Task: estimate the PBEsol result for gamma-Si$_3$N$_4$ in Fd$\bar{3}$m (remark: doubtful).
Answer: reciprocal of the direction-averaged inverse hole effective mass 0.780 m₀

Q: What does LDA give for NiAs-type TiAs in P63/mmc?
A: The density of states within about 0.2 eV of the Fermi energy is 0.861 states/eV per atom and the Fermi-surface average of v$_F$ is 2.558 10⁵ m/s.

Q: What does PBE give for Ru3Ni in Cmc21 (-3% uniaxial strain along [001])?
A: The a is 8.550 Å, the lattice constant b is 5.379 Å, the c-axis lattice parameter is 4.511 Å, the mass density is 11.59 g cm⁻³, the mean distance to the closest neighbouring atom is 2.608 Å and the shortest Ni–X distance (X in the first shell) is 2.606 Å.

Task: estimate the PBEsol result for a 2D form of Ni$_2$CdBr$_6$ (uniaxially strained in-plane by -1%, normal to a shortest lattice vector).
Answer: resulting in-plane strain in the transverse direction 0.273 %

Task: estimate the LDA result for AlBAs$_2$ in Amm2.
Answer: formation energy from the elements 0.4 eV/atom

Task: estimate the HSE06 result for FePI in Pmn21.
Answer: calculated min. direct gap 1.462 eV

Q: What does WC give for AlB2-type ScB$_2$?
A: The V/N is 10 Å³/atom.
When it is measured, the volume is 10.08 Å³/atom (diffraction).

Task: estimate the PET-OMAD-S (machine-learned potential) result for Hf3ZrCN3 in Pm (+2.4% uniaxial strain along [100]).
Answer: V/N 12 Å³/atom

Q: What does LDA give for Ba$_2$F$_2$ClI in P4mm (-1% uniaxial strain parallel to [110])?
A: The strain energy is 0.495 meV atom⁻¹ and the tension-positive uniaxial stress is -0.679 GPa.

Q: What does PBEsol give for CsCl-type SiRu (biaxial ε$_∥$ = -0.8%, (001) plane)?
A: The density of states within about 0.2 eV of the Fermi energy is 0.113 states/eV per atom, the strain energy is 2.985 meV atom⁻¹ and the half-trace of the in-plane stress tensor (compression negative) is -4.913 GPa.

Q: What does PBE+D3(BJ) give for ReMo$_3$S$_4$Se$_4$ in P3m1 (biaxial ε$_∥$ = -0.75%, (0001) plane)?
A: The magnetization M is 0.0 μ_B/atom.

Task: estimate the GFN1-xTB (tight binding) result for Al5P3As2 in I-4m2.
Answer: V/N 21 Å³/atom

Q: What does r2SCAN give for hexagonal Ni2In in P63/mmc (remark: doubtful: the average over energy may be far from the value at the Fermi level itself, and can even change the other way)?
A: The density of states within about 0.2 eV of the Fermi energy is 0.584 states/eV per atom.

Q: What does PET-OMAD-S (machine-learned potential) give for luzonite-type InGa$_3$As$_4$?
A: The V/N is 24 Å³/atom.

Task: estimate the PBE+D3(BJ) result for GeSSe in P2/m.
Answer: formation energy from the elements -0.2 eV/atom

Q: What does PET-OMAD-S (machine-learned potential) give for ZnCdSSe in R3m?
A: The V/N is 24 Å³/atom.

Task: estimate the SevenNet-l3i5 (machine-learned potential) result for Pb2ZrTiO6 in Fm-3m (remark: without LO-TO splitting).
Answer: top zone-centre optical mode 800 cm⁻¹

Q: What does PET-OMat-S (machine-learned potential) give for NiCuAl2 in P4/mmm?
A: The formation energy from the elements is -0.4 eV/atom.

Task: estimate the MACE-MPA-0 (machine-learned potential) result for Zr$_2$SrBaO$_6$ in Amm2 (+2.25% shear deformation between [100] and [010]).
Answer: strain energy 1.728 meV atom⁻¹ and τ 1.627 GPa

Task: estimate the PBE result for Al$_4$CuRh in P4/mmm.
Answer: a 4.287 Å, c-axis lattice parameter 5.488 Å, mass density 4.518 g cm⁻³ and mean distance to the closest neighbouring atom 2.544 Å

Q: What does r2SCAN give for ZrN in P6$_3$/mmc (remark: without LO-TO splitting)?
A: The top zone-centre optical mode is 622 cm⁻¹.

Q: What does PBE give for NbInPb$_2$O$_6$ in Amm2 (biaxial ε$_∥$ = -2%, (100) plane)?
A: The V/N is 15 Å³/atom.

Task: estimate the HSE06@PBE result for Ga3PAs2 in P3m1 (P3m1 order with 33% unlike pairs).
Answer: calculated min. direct gap 1.242 eV

Task: estimate the PBEsol result for GeSi$_2$C$_2$ in R3m (biaxial ε$_∥$ = -0.8%, (0001) plane).
Answer: a 3.181 Å, c-axis lattice parameter 41.79 Å, mass density 4.158 g cm⁻³, mean distance to the closest neighbouring atom 1.954 Å, shortest Si–X distance (X in the first shell) 1.874 Å and maximum first-shell bond length around silicon 2.358 Å

Q: What does PET-OMAD-S (machine-learned potential) give for wurtzite HgTe in P63mc?
A: The elastic tensor component C$_{44}$ is 8.92 GPa, the Poisson's ratio (Voigt–Reuss–Hill average) is 0.379, the polycrystalline P-wave velocity is 2.546 km/s, the transverse sound velocity v$_t$ of the polycrystalline aggregate is 1.125 km/s and the Debye temperature (elastic) is 116.0 K.
In experiments on HgTe (F-43m), the Poisson's ratio is 0.344 (isotropic average of measured elastic constants), the longitudinal speed of sound is 2.76 km/s (298 K) and the Debye temperature is 141.5 K.

Task: estimate the r²SCAN+rVV10 result for SbVC$_2$ in R3m.
Answer: calculated band gap E$_g$ 0.3 eV

Q: What does PBE give for Cd$_2$Co$_9$Er in R$\bar{3}$m?
A: The formation energy from the elements is 0.0 eV/atom.

Task: estimate the PBE result for Cr3FeO6 in R3.
Answer: a 4.964 Å, c-axis lattice parameter 13.86 Å, mass density 5.183 g cm⁻³, mean distance to the closest neighbouring atom 1.954 Å, shortest Fe–X distance (X in the first shell) 1.962 Å and maximum first-shell bond length around iron 2.162 Å

Task: estimate the PBEsol result for Zr$_5$Ge$_3$ in P6$_3$/mcm (+1% uniaxial strain parallel to [0001]).
Answer: mean strain normal to the load axis -0.153 %

Q: What does PBE give for Al$_2$GaScN$_4$ in P4mm (uniaxially strained by -3% along [100], zero transverse strain)?
A: The strain energy is 13.49 meV atom⁻¹ and the tension-positive uniaxial stress is -15.22 GPa.

Task: estimate the PBEsol result for NbFeSn$_2$O$_6$ in P4/mmm.
Answer: density of states within about 0.2 eV of the Fermi energy 0.342 states/eV per atom and largest local magnetic moment (spin contribution) 2.397 μB

Task: estimate the MACE-MPA-0 (machine-learned potential) result for Zr$_2$MgO$_5$ in Cmcm.
Answer: V/N 14 Å³/atom